First-principles data

C20H20CdN2O8 (P-1) by r2SCAN+rVV10 shifted to the HSE06 gap -> refractive index at long wavelengths 1.77, electronic permittivity 3.13, refractive index at 589 nm 1.82, birefringence at long wavelengths 0.256, birefringence at 589 nm 0.296, onset of direct absorption at 1 per μm 3.71 eV
Mo2U4Na3CsO20 (P-1, No. 2) by r2SCAN shifted to the HSE06 gap -> refractive index at long wavelengths 1.93, electronic permittivity 3.74, refractive index at 589 nm 1.99, birefringence at long wavelengths 0.044, birefringence at 589 nm 0.024, Abbe number 22
Al3YCl12 (P3112, No. 151) by r2SCAN+rVV10 shifted to the HSE06 gap -> refractive index at long wavelengths 1.63, electronic permittivity 2.65, refractive index at 589 nm 1.65, birefringence at long wavelengths 0.009, birefringence at 589 nm 0.010, Abbe number 47
C2H3N3OS (P-1, No. 2) by r2SCAN+rVV10 shifted to the HSE06 gap -> refractive index at long wavelengths 1.83, electronic permittivity 3.35, refractive index at 589 nm 1.87, birefringence at long wavelengths 0.440, birefringence at 589 nm 0.480, Abbe number 27
K2Mn3Te4 (Ibam) by r2SCAN+rVV10 shifted to the HSE06 gap -> refractive index at long wavelengths 2.38, electronic permittivity 5.68, refractive index at 589 nm 2.59, birefringence at long wavelengths 0.003, birefringence at 589 nm 0.006, onset of direct absorption at 1 per μm 2.77 eV
Ti9Mg3O20 (P1, No. 1) by r2SCAN+U shifted to the HSE06 gap -> refractive index at long wavelengths 2.39, electronic permittivity 5.73, refractive index at 589 nm 1.98, birefringence at long wavelengths 0.317, birefringence at 589 nm 0.299, onset of direct absorption at 1 per μm 0.94 eV
Ca3Sb2Te2S4 (R-3m, No. 166) by r2SCAN shifted to the HSE06 gap with spin–orbit coupling -> refractive index at long wavelengths 3.25, electronic permittivity 10.6, refractive index at 589 nm 4.05, birefringence at long wavelengths 0.237, birefringence at 589 nm 0.652, onset of direct absorption at 1 per μm 1.31 eV
La2Pd2O5 (P42/m) by r2SCAN shifted to the HSE06 gap -> refractive index at long wavelengths 2.41, electronic permittivity 5.83, refractive index at 589 nm 2.55, birefringence at long wavelengths 0.207, birefringence at 589 nm 0.285, Abbe number 12
YNaTeSe (R3m, No. 160) by r2SCAN+rVV10 shifted to the HSE06 gap -> refractive index at long wavelengths 2.49, electronic permittivity 6.21, refractive index at 589 nm 2.73, birefringence at long wavelengths 0.149, birefringence at 589 nm 0.253, onset of direct absorption at 1 per μm 3.03 eV
NiAs-type BeSe by r2SCAN shifted to the HSE06 gap -> refractive index at long wavelengths 3.15, electronic permittivity 9.94, refractive index at 589 nm 3.41, birefringence at long wavelengths 0.126, birefringence at 589 nm 0.169, onset of direct absorption at 1 per μm 3.68 eV [lab value: BeSe (F-43m): electronic permittivity = 6.1]
YKF4 (P31, No. 144) by r2SCAN shifted to the HSE06 gap -> refractive index at long wavelengths 1.44, electronic permittivity 2.08, refractive index at 589 nm 1.45, birefringence at long wavelengths 0.011, birefringence at 589 nm 0.012, Abbe number 100
α-Bi2Mg3 by r2SCAN+rVV10 shifted to the HSE06 gap -> refractive index at long wavelengths 3.96, electronic permittivity 15.7, refractive index at 589 nm 4.91, birefringence at long wavelengths 0.357, birefringence at 589 nm 0.073, onset of direct absorption at 1 per μm 0.78 eV
C5H9Br4FeN2 (P21, No. 4) by r2SCAN+rVV10 shifted to the HSE06 gap -> refractive index at long wavelengths 1.79, electronic permittivity 3.19, refractive index at 589 nm 1.86, birefringence at long wavelengths 0.035, birefringence at 589 nm 0.037, Abbe number 12
La2ZnCrO6 (P-1) by r2SCAN+U shifted to the HSE06 gap -> refractive index at long wavelengths 2.25, electronic permittivity 5.06, refractive index at 589 nm 2.35, birefringence at long wavelengths 0.155, birefringence at 589 nm 0.226, onset of direct absorption at 1 per μm 2.55 eV
CuLiI2 (I-42d, No. 122) by r2SCAN+rVV10 shifted to the HSE06 gap -> refractive index at long wavelengths 2.02, electronic permittivity 4.07, refractive index at 589 nm 2.08, birefringence at long wavelengths 0.010, birefringence at 589 nm 0.012, Abbe number 22
sulvanite NbCu3Te4 (P-43m, No. 215) by r2SCAN+rVV10 shifted to the HSE06 gap -> refractive index at long wavelengths 3.15, electronic permittivity 9.93, refractive index at 589 nm 4.13, onset of direct absorption at 1 per μm 2.09 eV, calculated onset above band gap 0.57 eV, onset of direct absorption at 10 per μm 2.32 eV
Rb2LiRuBr6 (C2/m) by r2SCAN+rVV10 shifted to the HSE06 gap -> refractive index at long wavelengths 1.94, electronic permittivity 3.77, refractive index at 589 nm 2.17, birefringence at long wavelengths 0.036, birefringence at 589 nm 0.356, onset of direct absorption at 1 per μm 2.07 eV
NiTlSO4 (P21/m, No. 11) by r2SCAN+U shifted to the HSE06 gap -> refractive index at long wavelengths 2.18, electronic permittivity 4.75, refractive index at 589 nm 2.83, birefringence at long wavelengths 0.961, birefringence at 589 nm 2.269, onset of direct absorption at 1 per μm 2.22 eV
CeRbSe2 (R-3m, No. 166) by r2SCAN+rVV10 shifted to the HSE06 gap -> refractive index at long wavelengths 2.05, electronic permittivity 4.22, refractive index at 589 nm 2.12, birefringence at long wavelengths 0.096, birefringence at 589 nm 0.113, Abbe number 23
SeBr3Cl (Pmn21, No. 31) by r2SCAN+rVV10 shifted to the HSE06 gap -> refractive index at long wavelengths 2.57, electronic permittivity 6.61, refractive index at 589 nm 3.02, birefringence at long wavelengths 0.888, birefringence at 589 nm 1.459, onset of direct absorption at 1 per μm 2.71 eV
Fe2MgPbO6 (R3, No. 146) by r2SCAN+U shifted to the HSE06 gap -> refractive index at long wavelengths 2.28, electronic permittivity 5.19, refractive index at 589 nm 2.42, birefringence at long wavelengths 0.094, birefringence at 589 nm 0.117, onset of direct absorption at 1 per μm 2.78 eV
SnRhCa2O6 (P21/c, No. 14) by r2SCAN shifted to the HSE06 gap -> refractive index at long wavelengths 2.59, electronic permittivity 6.73, refractive index at 589 nm 2.03, birefringence at long wavelengths 0.253, birefringence at 589 nm 1.989, onset of direct absorption at 1 per μm 1.77 eV
MoSrBa2O6 (P21/c, No. 14) by r2SCAN shifted to the HSE06 gap -> refractive index at long wavelengths 2.11, electronic permittivity 4.46, refractive index at 589 nm 2.19, birefringence at long wavelengths 0.012, birefringence at 589 nm 0.013, Abbe number 19
FeAc2LiO6 (Fm-3m, No. 225) by r2SCAN+U shifted to the HSE06 gap -> refractive index at long wavelengths 2.41, electronic permittivity 5.80, refractive index at 589 nm 2.59, Abbe number 8.0, onset of direct absorption at 1 per μm 2.96 eV, calculated onset above band gap 0.39 eV